Computed values

GAM gives CsScCdCl6 (space group P312) an average high-frequency dielectric constant of 2.688, an orientationally averaged refractive index in the long-wavelength limit of 1.639 and a Δn (n$_{e}$ − n$_{o}$) of -0.105.

r2SCAN predicts that KInCl4 (space group I41/a) has a ρ$_{calc}$ of 2.713 g/cm^3, a mean nearest-neighbour distance of 2.525 Å, an a-axis length of 6.900 Å, a lattice parameter c of 15.21 Å and a mean In–neighbor distance (4 nearest neighbors) of 2.388 Å.

HSE06 gives MgScIrGe (space group No. 216) a theoretical E$_{g}$^dir of 1.209 eV.

AM05 predicts that Cs$_{2}$MoOBr$_{5}$ (space group No. 107) (under biaxial strain of +3% in the (001) plane) has a net magnetization of 0.1 μB per atom.

MS-B86bl gives Ti$_{2}$Rh (space group No. 139) a formation energy of -0.7 eV per atom.

AM05 predicts that WMo$_{2}$Ru$_{2}$ (space group No. 42) has a DOS within ~0.4 eV of E$_{F}$ of 0.957 states/eV per atom.

SevenNet-l3i5 (machine-learned potential) gives CaCdCu$_{4}$O$_{6}$ (space group No. 25) a bulk modulus B$_{0}$ of 65 GPa.

r2SCAN+D3(BJ) gives Hf$_{3}$S$_{2}$Se$_{2}$Te$_{2}$ (space group No. 12) a mean Hf–neighbor distance (6 nearest neighbors) of 2.697 Å.

SCAN0 predicts that rhombohedral CdSrO2 (space group R-3m, no. 166) has a theoretical band gap E$_{g}$ of 4.2 eV.

HSE06 predicts that NaCuGaBO$_{4}$ (space group No. 82) has a formation energy of -1.8 eV per atom.

BEEF-vdW gives KB3S5 (space group P1) (+2.4% uniaxial strain along [010], other dimensions held) an energy difference ΔE with respect to the unstrained lattice of 4.658 meV/atom and a uniaxial stress (tension positive) of 2.917 GPa.

PET-OMat-S (machine-learned potential) gives Ti$_{4}$ZnC$_{2}$Sb (space group No. 187) a bulk modulus B$_{0}$ of 117 GPa.

r2SCAN gives TaRhIrAl (space group No. 47) a min. optical phonon freq. at Γ (imag. as negative) of -49.67 cm⁻¹.

rev-vdW-DF2 gives ordered Hf$_{0.5}$Ti$_{0.5}$SeTe (space group No. 156) a min. optical phonon freq. at Γ (imag. as negative) of 27.81 cm⁻¹.

LDA gives CsCu$_{3}$S$_{2}$ (space group No. 12) a formation energy of -0.6 eV per atom.

r2SCAN+SOC predicts that AuPd$_{2}$Zn (space group No. 123) has an average volume per atom of 15 Å^3/atom.

r2SCAN+D3(BJ) gives IrSnSe4 (space group C2/m) (+0.8% biaxial strain in the (100) plane) a distance from tin to the furthest atom in its first coordination sphere of 2.730 Å and a strain along the (100) plane normal of -0.556 %.

PBEsol+D3 gives rhombohedral perovskite LaAlO$_{3}$ (-1.6% strain applied along the [0001] axis) a theoretical band gap E$_{g}$ of 3.7 eV. As measured, unstrained LaAlO3 (R-3c) has a band gap of 5.6 eV (single crystal, optical measurement).

PBEsol+DMFT predicts that 1T-NbS$_{2}$ has a largest screened d-shell local moment in the paramagnetic phase of 0.140 μB, a maximum instantaneous local moment of a d shell of 1.675 μB and a ratio of the quasiparticle effective mass to the band mass of 1.111.

r2SCAN+D3(BJ) gives Hf$_{3}$S$_{2}$Se$_{3}$Te (space group No. 8) a mean distance between the hafnium site and the 6 closest atoms of 2.680 Å.

HSE06 gives Au2B (space group Pnnm) a DOS within ~0.4 eV of E$_{F}$ of 0.243 states/eV per atom and a frequency of the highest optical mode at Γ in the computed cell of 532.8 cm⁻¹.

r2SCAN+D3(BJ) gives AgZn$_{2}$AlSe$_{4}$ (space group No. 121) a conduction-band effective mass of 0.14 m0.

HISS gives Ba4ZnAu (space group P4/mmm) a theoretical band gap E$_{g}$ of 0.0 eV.

rev-vdW-DF2+U predicts that NaAlPb$_{2}$O$_{6}$ (space group No. 146) has a conduction-band effective mass of 0.28 m0.

r2SCAN predicts that Sr$_{2}$PdPtSb$_{2}$ (space group No. 7) (lattice fixed to that of Sr$_{2}$PdPtAs$_{2}$) has a DOS within ~0.4 eV of E$_{F}$ of 0.372 states/eV per atom.

r2SCAN predicts that Ni$_{3}$Sn (space group No. 139) has an average volume per atom of 13 Å^3/atom. In the lab, Ni3Sn (Fm-3m) shows a volume of 13.37 Å³/atom (diffraction).

PBEsol predicts that ZrTiAu (space group No. 107) has an elastic stiffness constant C$_{33}$ of 180.8 GPa, an elastic stiffness constant C$_{44}$ of 72.83 GPa, an orientationally averaged unscreened plasma frequency of 3.403 eV, a Drude ħω_p (ab-plane component) of 3.409 eV, a ħω_p,c of 3.390 eV and a ⟨ρλ⟩ (orientational average) of 19.59 10⁻¹⁶ Ω m².

HSE06 predicts that CuTl2PSe2 (space group I-4m2) has an average volume per atom of 26 Å^3/atom.

PBEsol+D3(BJ)-ATM gives CsTaF$_{6}$ (space group No. 225) a modulus of rigidity (Hill average) of 3.87 GPa, an isotropic Young's modulus in the Voigt–Reuss–Hill (VRH) scheme of 10.55 GPa, an elastic stiffness constant C$_{11}$ of 34.17 GPa, an elastic stiffness constant C$_{12}$ of 2.19 GPa and an elastic stiffness constant C$_{44}$ of 0.60 GPa.

MS0 gives W$_{3}$Ru (space group No. 221) a formation energy of 0.3 eV per atom.

HSE06 gives ScAgSeTe (space group No. 166) (remark: doubtful) a conduction-band effective mass of 0.69 m0.

DD-r2SCANH predicts that BeMgZn$_{2}$S$_{4}$ (space group No. 111) (under biaxial strain of -1% in the (100) plane) has a theoretical band gap E$_{g}$ of 4.9 eV.